Compound; Space group; System; Theory; Remark; Result; measured
La4SiGeS2; I-4m2; -; PET-OMat-S (machine-learned potential); -; "second-order elastic constant C44 23.63 GPa; Hill-averaged Poisson ratio 0.264; longitudinal wave speed cL in a polycrystal 4.562 km s⁻¹; polycrystalline transverse sound velocity 2.582 km s⁻¹; Debye temperature from elastic constants 282.0 K"; -
orthorhombic CuGeO3; Pmma; [010] axis strained uniaxially by -0.5%; HSE06+D3(BJ); not the ground state; computed E_gap 3.43 eV; unstrained CuGeO3 (orthorhombic chain germanate, Pmma): band gap = 3.5 eV (optical absorption)
CdHgS2; R3m; -; GGA-PBEsol; doubtful: the gap is so narrow that the bands may be crossed or inverted; computed lowest direct bandgap 0.105 eV; -
GaMo4C2As; P-6m2; -; GGA-PBEsol; without LO-TO splitting; top zone-centre optical mode 623 cm^-1; -
Zn2CdSTe2; Imm2; -; GGA-PBEsol; -; computed E_gap 0.67 eV; -
Mg2SSe; R-3m; +0.5% biaxial strain in the (0001) plane; evGW0@r²SCAN; -; computed E_gap 3.64 eV; -
1T-TiS2; P-3m1; +3.38% shear strain between [11-20] and [1-100]; r²SCAN+D3(BJ); without LO-TO splitting; top zone-centre optical mode 380 cm^-1; -
SrNaAt3; P63/mmc; under 3 GPa; r²SCAN+D3(BJ)-ATM; -; computed lowest direct bandgap 2.050 eV; -
ZrSiC2; P3m1; -; GGA-PBEsol; doubtful; me* 0.24 mₑ; -
GaSc2N3; Pmmn; -; GGA-PBEsol; -; wavenumber of the lowest-lying optical phonon at the Brillouin zone centre (negative if imaginary) -43.51 cm^-1; -
Nb2Ta2Hf; C2/m; -; r²SCAN; -; formation enthalpy 0.06 eV per atom; -
In3SbTe2; Immm; under 2 GPa; GGA-PBEsol; without LO-TO splitting; top zone-centre optical mode 140 cm^-1; -
ZnSiN2; R-3m; under 8 GPa; GGA-PBEsol; -; volumetric strain -2.940 %; -
GaSc4N5; I4/m; -; GGA-PBEsol; -; computed E_gap 0.51 eV; -
Ir2Ru4NbTa; I4/mmm; -; r²SCAN; -; wavenumber of the lowest-lying optical phonon at the Brillouin zone centre (negative if imaginary) 91.36 cm^-1; -
Zn4InGaO7; P63/mmc; -; GGA-PBEsol; -; wavenumber of the lowest-lying optical phonon at the Brillouin zone centre (negative if imaginary) 25.11 cm^-1; -
Bi2HfBaO8; C2/m; -; HLE17; doubtful; me* 0.41 mₑ; -
ZnCuPdSr; R3m; -; r²SCAN; -; room-temperature resistivity 12.3 μΩ·cm; -
Cd3BiClI2; Pm; -; HSE; -; wavenumber of the lowest-lying optical phonon at the Brillouin zone centre (negative if imaginary) 13.69 cm^-1; -
Cu3Ba2O5; Cmmm; -; GGA-PBEsol; without LO-TO splitting; top zone-centre optical mode 567 cm^-1; -
Nb2ScSi; P4/mmm; -; HISS; -; wavenumber of the lowest-lying optical phonon at the Brillouin zone centre (negative if imaginary) 162.0 cm^-1; -
SnZr3H; Pm-3m; -; LDA; -; volume per atom 16.9 Å^3/atom; -
ZnCdSSe; P-4m2; -; RS-DDH+SOC; -; computed lowest direct bandgap 2.091 eV; Cd0.5Zn0.5S0.5Se0.5 (wurtzite, P63mc): band gap = 2.43 eV (film, 300 K, optical transmission)
SnHfS4; I-4; -; evGW0@PBEsol; -; computed E_gap 3.08 eV; -
NbMoS4; Amm2; -; HSE06+D3(BJ); -; formation enthalpy -1.15 eV per atom; -
NiSi2; Fm-3m; -; HISS; -; computed E_gap 0.00 eV; -
Nb4B2SnS; P-6m2; -; GGA-PBEsol; -; volume per atom 14.9 Å^3/atom; -
VSrF6; R-3m; +2% biaxial strain parallel to (11-20), zero out-of-plane strain; r²SCAN; doubtful: the cells may differ in a second way, such as a distortion that only some of them made, so their differences needn't come from the stated change; computed E_gap 0.76 eV; -
monoclinic Cu2GeS3; Cc; -; r²SCAN; -; "shortest S nearest-neighbour distance 2.211 Å; maximum first-shell bond length around sulfur 2.352 Å"; -
Al2TaC3; P-3m1; -; WC; -; DOS within ~0.2 eV of EF 0.304 states/eV per atom; -
In4AlGaP2As4; Cm; +0.75% biaxial strain in the (001) plane; HSE; -; "lattice constant a 21.86 Å; lattice parameter b 4.201 Å; lattice constant c 7.200 Å; calculated density 4.894 g/cm3; mean distance to the closest neighbouring atom 2.521 Å; shortest As nearest-neighbour distance 2.460 Å"; -
In2CuAgTe4; I-4; -; r²SCAN; -; volume per atom 32.1 Å^3/atom; -